{"formula": "cuprite (Cu2O)", "case": "(111) slab, slab thickness = 7.3 Å", "xc": "HSE06", "calculated smallest direct gap [eV]": 2.004, "experiment": "bulk Cu2O (Pn-3m): band gap 2.0 eV (0 K)"}
{"formula": "monoclinic Ge2SeTe", "sg": "Cm, No. 8", "case": "(010) slab, slab thickness = 10.1 Å", "xc": "WC", "calculated smallest direct gap [eV]": 1.036}
{"formula": "rhombohedral Al4C3", "case": "(11-20) slab, slab thickness = 6.7 Å", "xc": "HSE06+D3(BJ)", "calculated smallest direct gap [eV]": 2.505}
{"formula": "ZnO", "xc": "PBEsol+D3(BJ)", "calculated smallest direct gap [eV]": 0.970, "experiment": "band gap 3.2 eV (wurtzite)"}
{"formula": "SnGeSi4", "sg": "Cm", "xc": "HSE06", "calculated smallest direct gap [eV]": 1.244}
{"formula": "monoclinic In2Sb2SeTe5", "sg": "Cm, No. 8", "xc": "HSE06@PBE", "calculated smallest direct gap [eV]": 0.856}
{"formula": "HfPtSSe3", "sg": "Cm", "case": "sheet, 4 layers", "xc": "PBEsol", "calculated smallest direct gap [eV]": 0.812}
{"formula": "ZrHfO4", "sg": "I-4m2", "case": "(100) surface, 6.0 Å film", "xc": "PBE", "calculated smallest direct gap [eV]": 3.904}
{"formula": "fluorite CdF2", "case": "(111) slab, slab thickness = 12.7 Å", "xc": "HSE06@PBE", "calculated smallest direct gap [eV]": 5.331, "experiment": "bulk CdF2 (Fm-3m): smallest direct gap 8.4 eV"}
{"formula": "2H-SnS2", "case": "2D sheet, 4-layer", "xc": "HSE06", "calculated smallest direct gap [eV]": 2.517, "experiment": "bulk SnS2 (CdI2 type (C6), P-3m1): smallest direct gap 2.88 eV (direct transition, optical absorption)"}
{"formula": "fergusonite LaNbO4", "sg": "C2/c", "case": "(010) surface, 11.4 Å film", "xc": "HSE06@PBE", "calculated smallest direct gap [eV]": 5.682, "experiment": "LaNbO4 (C2/c): optical gap 4.35 eV (from a fit that allows for excitons, at an unstated temperature, by diffuse reflectance, on a powder)"}
{"formula": "monoclinic Ge4SSeTe2", "sg": "Cm, No. 8", "case": "(010) slab, slab thickness = 6.0 Å", "xc": "PBE", "calculated smallest direct gap [eV]": 0.882}
{"formula": "monoclinic Pt3S2Se4", "sg": "C2/m, No. 12", "case": "2D sheet, 2-layer", "xc": "PBE0", "calculated smallest direct gap [eV]": 1.639}
{"formula": "rhombohedral InGaSSe", "sg": "R3m, No. 160", "case": "2D sheet, 1-layer slab", "xc": "HSE06@PBE", "calculated smallest direct gap [eV]": 2.759}
{"formula": "rhombohedral Si2GeSn", "sg": "R3m, No. 160", "case": "(11-20) slab, film thickness: 8.2 Å, termination: H", "xc": "HSE06", "calculated smallest direct gap [eV]": 1.825}
{"formula": "trigonal TiSiC2", "sg": "P3m1, No. 156", "case": "(11-20) slab, slab thickness = 9.7 Å", "xc": "HSE06", "calculated smallest direct gap [eV]": 1.731}
{"formula": "rhombohedral BiI3", "case": "2D sheet, 2-layer", "xc": "PBE0@PBE", "calculated smallest direct gap [eV]": 3.861, "experiment": "bulk BiI3 (R-3): smallest direct gap 1.96 eV (single crystal, spectroscopic ellipsometry)"}
{"formula": "GaN", "case": "(10-10) slab, slab thickness = 8.4 Å", "xc": "PBE+D4", "calculated smallest direct gap [eV]": 1.524, "experiment": "bulk GaN (wurtzite, P63mc): band gap 3.4 eV (optical)"}
{"formula": "rhombohedral In4GaAs4Sb", "sg": "R3m, No. 160", "case": "(11-20) slab, slab thickness = 4.3 Å", "xc": "LAK", "calculated smallest direct gap [eV]": 1.916}
{"formula": "monoclinic WMoO6", "sg": "Pm, No. 6", "case": "2D sheet, 2-layer", "xc": "PBE", "calculated smallest direct gap [eV]": 1.552}
{"formula": "BiSb3S3Te3", "sg": "Cm", "case": "sheet, 1 layer", "xc": "LDA", "calculated smallest direct gap [eV]": 1.022}
{"formula": "tetragonal InAl2As3", "sg": "I-4m2, No. 119", "case": "(100) slab, slab thickness = 6.2 Å", "xc": "SCAN", "calculated smallest direct gap [eV]": 0.863}
{"formula": "BaTeS2", "sg": "P-421m", "case": "(100) surface, 10.8 Å film", "xc": "HSE06@PBE", "calculated smallest direct gap [eV]": 1.952}
{"formula": "wurtzite BP", "case": "(10-10) slab, slab thickness = 11.0 Å", "xc": "PBE+D4", "calculated smallest direct gap [eV]": 1.594, "experiment": "BP (F-43m): smallest direct gap 4.25 eV (film, photo- and electroreflectance)"}
{"formula": "Al2PSb", "sg": "R3m", "case": "(11-20) surface, 16.6 Å film", "xc": "PBE0@PBE", "calculated smallest direct gap [eV]": 2.183}
{"formula": "alpha-cristobalite SiO2", "sg": "P4_12_12, No. 92", "case": "(001) slab, slab thickness = 10.6 Å", "xc": "HSE06@PBE", "calculated smallest direct gap [eV]": 5.672, "experiment": "bulk SiO2 (P42/mnm): optical gap 8.75 eV (single crystal, 290 K, optical absorption threshold)"}
{"formula": "rutile SnO2", "case": "(100) slab, slab thickness = 7.2 Å", "xc": "r2SCAN", "calculated smallest direct gap [eV]": 2.374, "experiment": "SnO2 (P42/mnm): band gap 3.5 eV (n-type electrode)"}
{"formula": "orthorhombic Sn2S3Se", "sg": "Pmn2_1, No. 31", "case": "2D sheet, 1-layer slab", "xc": "revPBE+D3", "calculated smallest direct gap [eV]": 1.208}
{"formula": "monoclinic BaS2", "sg": "C2/c, No. 15", "case": "(010) slab, slab thickness = 4.8 Å", "xc": "HSE06@PBE", "calculated smallest direct gap [eV]": 3.117}
{"formula": "wurtzite SiC", "case": "(10-10) slab, film thickness: 10.7 Å, termination: H", "xc": "PBE0@PBE", "calculated smallest direct gap [eV]": 4.737, "experiment": "bulk SiC (3C, F-43m): smallest direct gap 6.0 eV (298 K)"}
{"formula": "tetragonal Y2Si3N4O3", "sg": "P-42_1m, No. 113", "case": "(100) slab, slab thickness = 7.6 Å", "xc": "PBE0@PBE", "calculated smallest direct gap [eV]": 3.429}
{"formula": "PbCl2-type BaCl2", "xc": "HSE06@PBE", "calculated smallest direct gap [eV]": 6.444}